PBE+D3(BJ) gives magnesium sulfide (P63mc) (biaxial ε_∥ = +1%, (0001) plane) a volume of 22.5 Å³ per atom. As measured, unstrained MgS (Fm-3m) has a volume of 17.61 Å³/atom (diffraction). PBEsol predicts that Hf5Zr2C7 (I4/mmm) (-3% biaxial strain in the (001) plane) has a volume of 11.8 Å³ per atom.